First-principles data

According to r²SCAN, Ca3AsN in Pnma has a volume of 21.3 Å³/atom. Experiment gives it a volume of 21.54 Å³/atom (diffraction).
At the GW (G0W0 from r2SCAN) level, bismuth orthoborate in P21/c (start: r²SCAN) shows a calculated band gap of 5.05 eV.